1. TaTi3Si3Ge (space group Pm): LDA E_form -0.7 eV/atom
2. Pb₃MgO₄ (space group I4mm, #107): LDA average electron effective mass 0.40 m_0
3. VW₂Si₃ (space group Cm, #8): WC (remark: doubtful: it includes the strain energy of another functional's geometry) E_form -0.3 eV/atom
4. manganese telluride (space group P6₃/mmc, #194), +3.6% biaxial strain in the (0001) plane, other dimensions held: LDA largest single-site spin moment (m_max) 4.348 μ_B, E(ε) − E(0) 20.47 meV atom⁻¹, half-trace of the in-plane stress tensor (compression negative) 4.061 GPa; vs experimental value: MnTe (P63/mmc): ordered moment 4.62 μB (for Mn, at 2 K, by neutron diffraction, on a single crystal)